Crystal	Symmetry	expt.	Theory	Shear modulus [GPa]	Young's modulus [GPa]
orthorhombic Mn2CoB2	No. 65	-	r²SCAN	162	391
orthorhombic Mg2GaPN4	No. 31	-	r2SCAN+rVV10	89	229
tetragonal In2GaP3	No. 119	-	r²SCAN	40	101
monoclinic Ti5CN4	No. 12	Ti5CN4 (alloy, Fm-3m): Young's modulus = 451 GPa (298 K, sound velocity)	r²SCAN	207	501
cubic Li2Pt3Ge	No. 212	-	r²SCAN	52	137
pyrochlore Hg2Sb2O7	-	-	r2SCAN+rVV10	83	215
Ga5GeAs3Te	P1	-	r2SCAN+rVV10	42	103
monoclinic Cs2SnTe2Se	No. 12	-	r2SCAN+rVV10	5	14
orthorhombic KAlH2	No. 63	-	r²SCAN	12	30
hexagonal Cr2GaC	No. 194	-	r²SCAN	95	234
tetragonal LiY4Al3	No. 139	-	r²SCAN	38	94
tetragonal Ti2ZnIn	No. 123	-	r²SCAN	66	163